{"compound": "Hf2InSb3", "space_group": "P-4m2", "method": "DFT-r2SCAN", "volume per atom [Å^3/atom]": 24}
{"compound": "Sn4As3S", "space_group": "Amm2, #38", "method": "DFT-r2SCAN", "volume per atom [Å^3/atom]": 24}
{"compound": "Pb2Pd(SeO3)2Cl2", "space_group": "P21/c, #14", "method": "DFT-r2SCAN", "volume per atom [Å^3/atom]": 18}
{"compound": "Sc3Fe7Al2", "space_group": "R-3m, #166", "method": "DFT-r2SCAN", "volume per atom [Å^3/atom]": 15}
{"compound": "La4Y5", "space_group": "I4/mmm, #139", "method": "DFT-r2SCAN", "volume per atom [Å^3/atom]": 36}
{"compound": "Cs2Pt(CN)4Cl2", "space_group": "C2/c, #15", "method": "DFT-r2SCAN", "volume per atom [Å^3/atom]": 23}
{"compound": "Sr10N5Br4Cl", "space_group": "R-3m, #166", "method": "DFT-r2SCAN", "volume per atom [Å^3/atom]": 24}
{"compound": "HfZr2Sn", "space_group": "P4/mmm", "method": "DFT-r2SCAN", "volume per atom [Å^3/atom]": 22}
{"compound": "C5H5F3N2O3", "space_group": "P21/c, #14", "method": "r²SCAN+rVV10", "volume per atom [Å^3/atom]": 10, "lab value": "volume 10.21 Å³/atom (113 K, diffraction)"}
{"compound": "KCoTiSe3", "space_group": "P21/m", "method": "DFT-r2SCAN", "volume per atom [Å^3/atom]": 23}
{"compound": "Mg2ZrZn", "space_group": "Pmma", "method": "DFT-r2SCAN", "volume per atom [Å^3/atom]": 20}
{"compound": "ScAg2Zn9", "space_group": "R-3m, #166", "method": "DFT-r2SCAN", "volume per atom [Å^3/atom]": 15}